NaRh2O4 (space group Pnma) by r²SCAN => volume 10.5 Å³/atom; vs lab value: volume = 10.51 Å³/atom (diffraction)
ScZrCN (space group R3m) by r²SCAN => volume 12.4 Å³/atom
body-centered cubic Nb, without spin polarization by r2SCAN+D4 => volume 17.9 Å³/atom; vs lab value: Nb (Im-3m): volume = 17.98 Å³/atom (diffraction)
Ag₃In₂ intermetallic (space group P-3m1) by r²SCAN => volume 21.5 Å³/atom
Cu3Au-type ScPt₃ by r²SCAN => volume 15.7 Å³/atom; vs lab value: volume = 15.45 Å³/atom (diffraction)
palladium selenide (Pd₂Se₃) (space group Pmmn) by optB86b-vdW => volume 23.7 Å³/atom
Zr6O2N (space group P-31m) by r²SCAN => volume 15.9 Å³/atom
manganese aluminum bismuth phosphide (MnAl₃₁Bi₁₆P₁₆) (space group C2) by r2SCAN+rVV10 => volume 25.4 Å³/atom
barium titanium niobium oxide (Ba₂Ti₃Nb₄O₁₈) (space group P2₁/c) by HSE06 => volume 12.7 Å³/atom
Rh4Sb3Te5 (space group R3) by r²SCAN => volume 22.5 Å³/atom
Tm₂Cu₂Pb intermetallic (space group P4/mbm) by r²SCAN => volume 20.5 Å³/atom
Ni₅SbTe₂ (space group I4/mmm) by r2SCAN+rVV10 => volume 16.9 Å³/atom
CuIn₂AsTe₂ (space group I-4m2) by HSE06+D3 => volume 28.4 Å³/atom
silver copper iodide (AgCuI₂) (space group I-42d) by r²SCAN => volume 31.2 Å³/atom
Pb₈Ge₇VF₄₈ (space group P-1) by r²SCAN => volume 14.2 Å³/atom
titanium molybdenum telluride (Ti₄MoTe₄) (space group I4/m) by r²SCAN => volume 23.0 Å³/atom
Ba₃HoCr₄(PO₄)₈ (space group C2) by r2SCAN+U => volume 13.0 Å³/atom
Ba8ZrTi7O24 (space group I4mm) by HSE06 => volume 13.1 Å³/atom
pyrite-type PtO₂ by r²SCAN => volume 9.9 Å³/atom
magnesium zirconium nitride (MgZr₄N₃) (space group P6₃/mmc), without spin polarization by r²SCAN => volume 15.0 Å³/atom
CaPd₃Ga₂ intermetallic (space group P6/mmm) by r²SCAN => volume 17.8 Å³/atom
titanium nickel antimonide (TiNiSb) (space group F-43m) by r2SCAN+rVV10 => volume 17.0 Å³/atom; vs lab value: volume = 16.92 Å³/atom (diffraction)
Sc₂(SeO₃)₃ (space group P6₃/m) by r²SCAN => volume 15.9 Å³/atom; vs lab value: volume = 15.68 Å³/atom (diffraction)
FeB-type YCu by r²SCAN => volume 21.5 Å³/atom